DFT results

## HfSiC2 [R3m, No. 160], -2% uniaxial strain along [0001]
PBEsol results
volume: 12.9 Å³ per atom

## intermetallic RhIrAl2 [P4/mmm, No. 123]
r2SCAN results
volume: 13.3 Å³ per atom

## LaN2 (lanthanum nitride) [Fm-3m, No. 225]
PBEsol results
volume: 15.9 Å³ per atom

## rock-salt PbSe [Fm-3m], at 8 GPa
PET-OMAD-S (machine-learned potential) results
volume: 25.1 Å³ per atom
expt.: PbSe (Fm-3m) at ambient pressure: volume 28.71 Å³/atom (diffraction)

## Pt2In3 [P-3m1]
MACE-MPA-0 (machine-learned potential) results
volume: 20.7 Å³ per atom

## intermetallic RuRhAl2 [P4/mmm, No. 123], 2 + 2 superlattice
PET-OMAD-S (machine-learned potential) results
volume: 13.1 Å³ per atom

## intermetallic RuAg [R-3m, No. 166]
MACE-MPA-0 (machine-learned potential) results
volume: 15.6 Å³ per atom

## w-BN [P63mc]
PET-MAD-S 1.6 (machine-learned potential) results
volume: 5.9 Å³ per atom
expt.: BN (F-43m): volume 5.91 Å³/atom (diffraction)

## rock-salt titanium(III) nitride, at 7.5 GPa
MEAM (force field) results
volume: 9.4 Å³ per atom
expt.: TiN (Fm-3m) at ambient pressure: volume 9.49 Å³/atom (diffraction)

## CsCl-type YRh
MACE-MPA-0 (machine-learned potential) results
volume: 20.3 Å³ per atom
expt.: volume 19.77 Å³/atom (diffraction)

## GaBAs2 [I-42d, No. 122]
PBEsol results
volume: 17.6 Å³ per atom

## CuAl2 (copper dialuminide) [P-3m1, No. 164]
MACE-MPA-0 (machine-learned potential) results
volume: 14.7 Å³ per atom
expt.: CuAl2 (I4/mcm): volume 14.96 Å³/atom (diffraction)

## LiBSiO4 [I-4], +1.6% biaxial strain in the (001) plane
PET-OMAD-S (machine-learned potential) results
volume: 9.7 Å³ per atom
expt.: unstrained LiBSiO4 (I-4): volume 9.29 Å³/atom (diffraction)

## vacancy-ordered double perovskite caesium hexachloroplumbate(IV) [Fm-3m, No. 225]
PET-OMAD-S (machine-learned potential) results
volume: 31.5 Å³ per atom
expt.: volume 31.38 Å³/atom (diffraction)

## intermetallic PtIn2 [Fm-3m, No. 225]
PBEsol results
volume: 21.6 Å³ per atom
expt.: volume 21.48 Å³/atom (diffraction)

## intermetallic Ni2AgSn [Fm-3m, No. 225]
r2SCAN results
volume: 14.3 Å³ per atom

## zinc-blende ZnS [F-43m], +1.5% biaxial strain in the (001) plane
optB88-vdW results
volume: 20.3 Å³ per atom
expt.: unstrained ZnS (F-43m): volume 20.51 Å³/atom (diffraction)

## FeAs2 (iron diarsenide) [Pnnm, No. 58]
PBEsol results
volume: 14.7 Å³ per atom
expt.: volume 15.24 Å³/atom (diffraction)

## wurtzite zinc monoxide, at 12 GPa
PBEsol results
volume: 11.0 Å³ per atom
expt.: ZnO (P63mc) at ambient pressure: volume 11.80 Å³/atom (diffraction)

## rock-salt calcium monotelluride [Fm-3m, No. 225], at 1.5 GPa
SevenNet-0+D3(BJ) (machine-learned potential) results
volume: 30.4 Å³ per atom
expt.: CaTe (Fm-3m) at ambient pressure: volume 31.93 Å³/atom (diffraction)

## L12 Pt3Sn [Pm-3m, No. 221]
PBEsol results
volume: 16.1 Å³ per atom
expt.: volume 16.00 Å³/atom (diffraction)

## intermetallic TiNbTaAl5 [P4/mmm, No. 123]
r2SCAN results
volume: 16.1 Å³ per atom

## TaRhCo2 [P4/mmm]
PET-OMAD-S (machine-learned potential) results
volume: 12.5 Å³ per atom

## CrB-type calcium monosilicide
BLYP results
volume: 24.6 Å³ per atom
expt.: volume 24.22 Å³/atom (diffraction)